When monoclinic MoTa3As4 (space group C2) is calculated with r2SCAN+SOC, the V/N is 17.0 A^3/atom.
When trigonal Mg2SrSb2 (space group P-3m1) is calculated with BLYP, the V/N is 32.0 A^3/atom. As measured, it has a volume of 29.96 Å³/atom (diffraction).
We ran DFT (r2SCAN) on trigonal ZnBaOTe (space group P3m1) and found that its V/N is 25.7 A^3/atom.
We ran DFT (r2SCAN) on cubic SnNiPdZr (space group F-43m) and found that its V/N is 16.7 A^3/atom.
We ran hybrid DFT (HSE06) on trigonal K2CsCl3 (space group P-3m1) and found that its V/N is 35.5 A^3/atom.
We ran PET-MAD-S 1.6 (machine-learned potential) on L12 Rh3Zr ((111) plane strained biaxially by +2.4%) and found that its V/N is 15.7 A^3/atom. Experiment gives unstrained Rh3Zr (Pm-3m) a volume of 15.14 Å³/atom (diffraction).
We ran r2SCAN+D3(BJ)-ATM+SOC on trigonal Al2VTi3C2 (space group P3m1) and found that its V/N is 13.1 A^3/atom.
We ran DFT (PBEsol) on CuSnSb (space group Pmn21) and found that its V/N is 22.2 A^3/atom.
When zinc-blende SiGe is calculated with DFT (LDA), the V/N is 20.6 A^3/atom.
We ran rSCAN on cubic Mo2NbTa (space group F-43m) and found that its V/N is 16.6 A^3/atom.
We ran DFT (r2SCAN) on monoclinic SnSi3CGe3 (space group Pm) and found that its V/N is 20.1 A^3/atom.
When tetragonal InScLa2N (space group P4/mmm) is calculated with hybrid DFT (HSE06), the V/N is 24.2 A^3/atom.